compound, symmetry, case, measured, method, remark, result
cubic perovskite TaKO3, -, -2% biaxial strain in the (001) plane, -, GGA-PBE, -, E_strain 15.94 meV per atom; average in-plane stress (tensile positive) -10.51 GPa
rock-salt TiC, Fm-3m, -1.6% biaxial strain in the (001) plane, -, MEAM (force field), -, E_strain 10.58 meV per atom; average in-plane stress (tensile positive) -10.14 GPa
fcc Al, -, "+1.6% biaxial strain in the (111) plane, other dimensions held", -, SevenNet-l3i5 (machine-learned potential), -, E_strain 3.841 meV per atom; average in-plane stress (tensile positive) 2.172 GPa
half-Heusler TiCoSb, F-43m, +2.4% biaxial strain in the (001) plane, -, PET-OMAD-S (machine-learned potential), -, E_strain 16.45 meV per atom; average in-plane stress (tensile positive) 6.452 GPa
ZnBeS2, P3m1, -3% biaxial strain in the (0001) plane, -, GGA-PBE, -, E_strain 18.08 meV per atom; average in-plane stress (tensile positive) -5.571 GPa
ordered Ge0.25Si0.75, P-4m2, +1.2% biaxial strain in the (110) plane, -, PET-OMAD-S (machine-learned potential), -, E_strain 2.428 meV per atom; average in-plane stress (tensile positive) 1.546 GPa
ordered Si0.5Sn0.5, P63mc, +2.25% biaxial strain in the (0001) plane, -, PET-OMAD-S (machine-learned potential), -, E_strain 9.931 meV per atom; average in-plane stress (tensile positive) 2.574 GPa
zinc-blende CdTe, F-43m, +0.75% biaxial strain in the (111) plane, -, r2SCAN+D3(BJ), -, E_strain 0.884 meV per atom; average in-plane stress (tensile positive) 0.547 GPa
tetragonal Pt2Si, -, "+1% biaxial strain in the (001) plane, other dimensions held", -, MACE-MPA-0 (machine-learned potential), doubtful, E_strain 3.835 meV per atom; average in-plane stress (tensile positive) 3.821 GPa
zinc-blende ZnS, F-43m, -1% uniaxial strain along [110], -, MACE-MPA-0 (machine-learned potential), -, E_strain 0.539 meV per atom; uniaxial normal stress (compression negative) -0.857 GPa
zinc-blende AlAs, F-43m, +2% biaxial strain in the (111) plane, -, GFN1-xTB (tight binding), -, E_strain 6.526 meV per atom; average in-plane stress (tensile positive) 2.357 GPa
TiPbO3, P4mm, +0.75% biaxial strain in the (001) plane, "unstrained TiPbO3 (P4mm): Debye temperature 337 K (polycrystal, calorimetric, specific heat)", GGA-PBEsol, -, E_strain 0.689 meV per atom; average in-plane stress (tensile positive) 1.212 GPa; vL (polycrystal) 4.490 km/s; transverse elastic wave velocity in the polycrystal 2.539 km/s; Debye temperature (elastic) 362.4 K
B1 NaCl, -, "+1.5% biaxial strain in the (001) plane, other dimensions held", -, SevenNet-0+D3(BJ) (machine-learned potential), -, E_strain 2.196 meV per atom; average in-plane stress (tensile positive) 1.034 GPa
BN, P-6m2, -2% biaxial strain in the (0001) plane, -, rev-vdW-DF2, -, E_strain 25.53 meV per atom; average in-plane stress (tensile positive) -23.88 GPa
Cs2TiCl6, Fm-3m, -0.8% biaxial strain in the (001) plane, -, GGA-PBE, -, E_strain 0.189 meV per atom; average in-plane stress (tensile positive) -0.117 GPa
rock-salt NbC, Fm-3m, "+1.6% biaxial strain in the (111) plane, other dimensions held", -, PET-OMat-S (machine-learned potential), -, E_strain 10.90 meV per atom; average in-plane stress (tensile positive) 9.420 GPa
α-GeTe, -, -3% biaxial strain in the (0001) plane, -, r²SCAN, -, E_strain 15.03 meV per atom; average in-plane stress (tensile positive) -2.860 GPa
PdTe2, P-3m1, "+2.4% biaxial strain in the (0001) plane, other dimensions held", -, PET-MAD-S 1.6 (machine-learned potential), -, E_strain 12.63 meV per atom; average in-plane stress (tensile positive) 3.167 GPa
cuprite Cu2O, -, +1% biaxial strain in the (001) plane, -, PET-OMAD-S (machine-learned potential), -, E_strain 0.027 meV per atom; average in-plane stress (tensile positive) 0.019 GPa
hcp Zn, P63/mmc, "+3.6% uniaxial strain along [11-20], other dimensions held", -, r²SCAN, "doubtful: the k-mesh, or the interpolation on it, may be too coarse", E_strain 10.41 meV per atom; uniaxial normal stress (compression negative) 5.942 GPa
RbO3Br, R3m, "+1% biaxial strain in the (0001) plane, other dimensions held", -, BLYP, doubtful: it relaxed to a cell whose proportions differ from the given one's by over 8%, E_strain 0.582 meV per atom; average in-plane stress (tensile positive) 0.422 GPa
ordered Sn0.25Si0.75, P3m1, -1.6% biaxial strain in the (0001) plane, -, RPBE, -, E_strain 6.249 meV per atom; average in-plane stress (tensile positive) -2.604 GPa
L12 Cu3Pd, -, +1.6% biaxial strain in the (001) plane, -, MEAM (force field), -, E_strain 2.350 meV per atom; average in-plane stress (tensile positive) 1.885 GPa
zinc-blende GaAs, -, -1.5% biaxial strain in the (111) plane, -, bond-order (force field), -, E_strain 5.061 meV per atom; average in-plane stress (tensile positive) -2.420 GPa